With r2SCAN+U, at 300 K with vibrations, we obtain for HfVO4 (space group P2/c) an atomic volume at 300 K with phonon contributions (r2SCAN+U) of 10.38 Å³ per atom.
Calculations on inverse spinel NiFe2O4 (space group Imma) with r2SCAN+U, at 300 K with vibrations yield an atomic volume at 300 K with phonon contributions (r2SCAN+U) of 10.52 Å³ per atom.
With r2SCAN+U, at 300 K with vibrations, we obtain for NiMg3O4 (space group #221) an atomic volume at 300 K with phonon contributions (r2SCAN+U) of 9.41 Å³ per atom.
With r2SCAN+U, at 300 K with vibrations, we obtain for V4MgCu3O14 (space group #1) an atomic volume at 300 K with phonon contributions (r2SCAN+U) of 13.41 Å³ per atom.
Calculations on NiO (space group #225) with r2SCAN+U, at 300 K with vibrations yield an atomic volume at 300 K with phonon contributions (r2SCAN+U) of 9.27 Å³ per atom. Measurements on it find a volume of 9.12 Å³/atom (diffraction).
With r2SCAN+U, at 300 K with vibrations, we obtain for TiMnCa2O6 (space group #14) an atomic volume at 300 K with phonon contributions (r2SCAN+U) of 10.87 Å³ per atom.
Calculations on CaV3O8 (space group P-1) with r2SCAN+U, at 300 K with vibrations yield an atomic volume at 300 K with phonon contributions (r2SCAN+U) of 12.67 Å³ per atom.
With r2SCAN+U, at 300 K with vibrations, we obtain for CuNa4O3 (space group #9) an atomic volume at 300 K with phonon contributions (r2SCAN+U) of 14.71 Å³ per atom.